First-principles data

[DFT-HSE06] ZnSnO3 (space group #167): mean atomic volume = 11.4 A^3/atom
[rVV10] C16H4Cl4N4 (space group #2), external pressure of 1.5 GPa: mean atomic volume = 11.5 A^3/atom; vs experiment: C16H4Cl4N4 (P-1) at ambient pressure: volume = 12.89 Å³/atom (296 K, diffraction)
[PET-OMat-S (machine-learned potential)] Na3BrI2 (space group #8), ordered variant in Imm2: mean atomic volume = 42.5 A^3/atom
[PET-OMat-S+D3(BJ) (machine-learned potential)] C6HCl2N3O6 (space group #5), external pressure of 1.5 GPa: mean atomic volume = 12.1 A^3/atom
[DFT-PBEsol] Ca3W2N6 (space group #139), +2% (001) biaxial strain: mean atomic volume = 13.7 A^3/atom
[DFT-r2SCAN] HgSnSTe (space group #10): mean atomic volume = 26.3 A^3/atom
[DFT-r2SCAN] Ga2Al2NAs3 (space group #115): mean atomic volume = 19.5 A^3/atom
[rev-vdW-DF2] W2MoSe6 (space group #187), external pressure of 2 GPa: mean atomic volume = 20.3 A^3/atom
[rVV10] Mn5Ga2Al (space group #139) (remark: not the ground state): mean atomic volume = 12.8 A^3/atom
[DFT-r2SCAN] Ni4Ru3Al (space group #47), +0.75% (001) biaxial strain: mean atomic volume = 12.1 A^3/atom
[DFT-HSE06] CdGa4Sb4Se (space group #8): mean atomic volume = 28.9 A^3/atom
[PBE0] Li2CsAsI6 (space group R-3): mean atomic volume = 42.7 A^3/atom
[DFT-PBEsol] In8N4P2SbAs (space group #8): mean atomic volume = 21.2 A^3/atom
[DFT-PBEsol] YPdGeSi (space group #63), +1% (010) biaxial strain: mean atomic volume = 18.4 A^3/atom
[rVV10] C3H12GaN (space group #160), external pressure of 2 GPa: mean atomic volume = 8.1 A^3/atom; vs experiment: C3H12GaN (R3m) at ambient pressure: volume = 9.78 Å³/atom (150 K, diffraction)
[DFT-PBEsol] PtPd2Tl (space group #123), -0.8% (001) biaxial strain: mean atomic volume = 16.2 A^3/atom
[DFT-HSE06] SrCaS2O8 (space group R-3), +0.8% uniaxial strain along [0001]: mean atomic volume = 13.1 A^3/atom
[DFT-r2SCAN] ZrPt4Au4 (space group I4/mmm): mean atomic volume = 16.7 A^3/atom
[DFT-r2SCAN] CdSiN2 (space group R-3m): mean atomic volume = 15.6 A^3/atom
[BEEF-vdW] BiTeSe3 (space group #11), external pressure of 2 GPa: mean atomic volume = 30.9 A^3/atom
[DFT-r2SCAN] La3Al15Hf5O37 (space group Cc) (remark: doubtful: the cell isn't fully relaxed): mean atomic volume = 11.0 A^3/atom
[DFT-r2SCAN] PtNi3Si2 (space group #187): mean atomic volume = 11.9 A^3/atom
[DFT-PBEsol] Cd8SeS3Te4 (space group #6), external pressure of 4 GPa: mean atomic volume = 27.7 A^3/atom
[vdW-DF] As2S2Se (space group R3m): mean atomic volume = 24.5 A^3/atom